Calculated properties

Calculations on Fe₂Pd₃Zn in No. 123 with SevenNet-l3i5 (machine-learned potential) yield a shear modulus (Hill average) of 54.90 GPa, a Young's modulus (Hill average) of 153.0 GPa, an elastic constant C11 of 316.8 GPa, an elastic constant C12 of 175.0 GPa, an elastic constant C13 of 213.3 GPa and an elastic constant C33 of 335.3 GPa.
Calculations on Nb₅In in No. 123 with PBEsol (remark: without LO-TO splitting) yield a highest zone-center phonon of 225 cm⁻¹.
Calculations on ordered In₀.₅Al₀.₅Sb in No. 156 ((0001) biaxial strain, ε = -2.25%) with N12 yield a calculated band gap of 0.39 eV.
Calculations on CaLaRh₂ in No. 225 with PBEsol (remark: without LO-TO splitting) yield a highest zone-center phonon of 210 cm⁻¹.
Calculations on Sr₂ScTaO₆ in No. 87 with HISS+SOC yield a calculated band gap of 5.80 eV.
With HSE06, we obtain for Ga₄CN₂O in No. 121 (remark: doubtful: it includes the strain energy of another functional's geometry) a formation energy of -0.62 eV per atom.
With r2SCAN, we obtain for TiZn₆Rh in No. 225 (remark: doubtful) a density of states within about 0.2 eV of the Fermi level of 0.551 states/eV per atom.
With TASK, we obtain for TiHfNbIr in No. 216 a density of states within about 0.2 eV of the Fermi level of 1.000 states/eV per atom and a mean Fermi velocity of 3.911 10⁵ m/s.
In experiments on unstrained ZnTe (P63mc), the volume is 27.59 Å³/atom (diffraction). With HSE06, we obtain for wurtzite zinc telluride ((11-20) biaxial strain, ε = +3%) a volume of 30.2 Å³ per atom.
Calculations on alpha-ThSi2-type LaGe2 in I41/amd with r2SCAN (remark: without LO-TO splitting) yield a highest zone-center phonon of 201 cm⁻¹.
Calculations on ZnN6 in P21/c (+1.5% uniaxial strain along [010]) with PBEsol+D3(BJ) yield a calculated band gap of 3.45 eV.
Calculations on silver zinc phosphate in No. 82 with DD-r2SCANH yield a calculated smallest direct gap of 6.358 eV.
Calculations on Ca₄CdCuO₆ in No. 12 with PBEsol yield a formation energy of -2.19 eV per atom.
In experiments on Cs2S (Pnma), the volume is 39.93 Å³/atom (diffraction). Calculations on Cs2S in Fm-3m with r2SCAN yield a volume of 45.4 Å³ per atom.
Calculations on In₂Si in No. 140 (constrained to the In₂Al lattice) with PBEsol yield a lowest optical phonon at the zone centre (negative if imaginary) of 31.05 cm⁻¹.
With BLYP, we obtain for SrCuO₂ in No. 123 (constrained to the CaCuO₂ lattice) a lowest optical phonon at the zone centre (negative if imaginary) of 148.1 cm⁻¹.
With PET-MAD-S 1.6 (machine-learned potential), we obtain for AcSBr in No. 129 (-2.4% [001] uniaxial strain) a volume of 31.0 Å³ per atom.
Calculations on Mg2STe in R3m with PET-OMAD-S (machine-learned potential) yield a volume of 27.5 Å³ per atom.
Calculations on ordered Mg₀.₅Zn₀.₅Se in No. 115 (external pressure of 2 GPa) with WC yield a calculated band gap of 1.84 eV.
Calculations on Li₂CaO₂ in No. 164 with r2SCAN yield a volume of 10.5 Å³ per atom.
With PET-OMat-S+D3(BJ) (machine-learned potential), we obtain for Y₂CBr₂ in No. 166 a formation energy of -1.54 eV per atom.
Calculations on SrCa2Ga in P4/mmm with OFR2 (remark: doubtful) yield a mean Fermi velocity of 4.024 10⁵ m/s.
With MACE-MPA-0 (machine-learned potential), we obtain for Rh₂Ni₂Mg₃In in No. 69 a bulk modulus of 110 GPa.
With rVV10, we obtain for TaNbCS₂ in No. 12 (constrained to the TaNbCSe₂ lattice) a density of states within about 0.2 eV of the Fermi level of 0.309 states/eV per atom.